{"compound": "tetragonal La-Pt-Au compound LaPtAu2", "space_group": "I4/mmm", "method": "PET-OMat-S (machine-learned potential)", "formation energy [eV/atom]": -0.7}
{"compound": "Cu2SiS3", "space_group": "Imm2", "method": "r²SCAN", "formation energy [eV/atom]": -0.6}
{"compound": "rhombohedral copper aluminum ditelluride (CuAlTe2)", "space_group": "R-3m", "method": "LDA", "formation energy [eV/atom]": -0.2}
{"compound": "trigonal titanium tantalum aluminum carbide Ti5TaAl2C4", "space_group": "P3m1", "method": "MS-B86bl", "formation energy [eV/atom]": -0.8}
{"compound": "trigonal calcium manganese arsenide CaMn2As2", "space_group": "P-3m1", "method": "SCAN", "remark": "not the ground state; doubtful: it includes the strain energy of another functional's geometry", "formation energy [eV/atom]": -0.7}
{"compound": "tetragonal Ta-Zr-Cr-Ru compound TaZrCrRu", "space_group": "P4mm", "method": "r2SCAN+rVV10", "remark": "doubtful: it includes the strain energy of another functional's geometry", "formation energy [eV/atom]": -0.2}
{"compound": "orthorhombic scandium gallium nitride Sc2Ga3N5", "space_group": "Imm2", "method": "MACE-MPA-0 (machine-learned potential)", "formation energy [eV/atom]": -0.9}
{"compound": "Rb2Cu2HfS4", "space_group": "C222", "method": "AM05", "remark": "doubtful: it includes the strain energy of another functional's geometry", "formation energy [eV/atom]": -1.0}
{"compound": "trigonal MgTlO6Cl", "space_group": "P312", "method": "revTPSS", "formation energy [eV/atom]": -0.3}
{"compound": "rhombohedral gold chromium selenide AuCrSe2", "space_group": "R3m", "method": "GGA-PBEsol", "formation energy [eV/atom]": -0.2}
{"compound": "tetragonal Na2PH", "space_group": "I4mm", "method": "RPA@r2SCAN", "formation energy [eV/atom]": -0.4}
{"compound": "hexagonal titanium nickel germanide TiNiGe", "space_group": "P-6m2", "method": "r²SCAN", "formation energy [eV/atom]": -0.6}
{"compound": "orthorhombic molybdenum tin germanide Mo2Sn3Ge", "space_group": "Fmm2", "method": "PET-OMat-S (machine-learned potential)", "formation energy [eV/atom]": 0.0}
{"compound": "monoclinic yttrium tantalate (YTaO4)", "space_group": "C2/m", "method": "r²SCAN", "formation energy [eV/atom]": -3.5, "expt.": "YTaO4 (M' monoclinic, P2/c): formation enthalpy -2067 kJ/mol (powder, 298 K, oxide melt solution calorimetry with literature oxide enthalpies)"}
{"compound": "Rb2H4SeSI2", "space_group": "Pmm2", "method": "r2SCAN+D3(BJ)-ATM", "formation energy [eV/atom]": -0.8}
{"compound": "cubic Nb-Rh-Ni compound Nb6RhNi", "space_group": "Pm-3", "method": "MACE-MPA-0 (machine-learned potential)", "formation energy [eV/atom]": -0.2}